r2SCAN+SOC gives Nb₂Ru intermetallic (No. 140) (on the lattice of Nb2Fe) a calculated band gap of 0.00 eV.
HSE gives the mercury aluminum bismuth oxide Hg₂AlBiO₆ (No. 146) a calculated band gap of 1.23 eV.
HSE predicts that ScGa2N3 (Imm2) has a calculated band gap of 3.63 eV.
HSE predicts that wurtzite cadmium telluride has a calculated band gap of 1.56 eV. When CdTe (P63mc) is measured, the band gap is 1.47 eV (film, UV-Vis absorption).
r2SCAN+D3(BJ) gives YHBrI (No. 186) a calculated band gap of 3.52 eV.
optB88-vdW predicts that NbPtS₂Se₂ (No. 164) has a calculated band gap of 0.00 eV.
r2SCANh predicts that MgTiO₃ (magnesium titanate) (No. 12) (on the lattice of MgSiO3) has a calculated band gap of 5.10 eV. As measured, unstrained MgTiO3 (R-3) has a band gap of 3.7 eV (298 K).
HSE predicts that AlBF4 (I-42m) (on the lattice of GaBF4) has a calculated band gap of 4.83 eV.
LDA predicts that the scandium indium nitride Sc₄In₃N₇ (No. 160) has a calculated band gap of 0.68 eV.
evGW0@r2SCAN gives Ba₃Be₃AsP₂H₃ (No. 146) a calculated band gap of 2.38 eV.
PBEsol+DMFT predicts that V₂CIn (No. 194) has a calculated band gap of 0.00 eV.
HSE gives Sr₂OI₂ (No. 72) (+2% biaxial strain in the (100) plane, other dimensions held) a calculated band gap of 4.28 eV.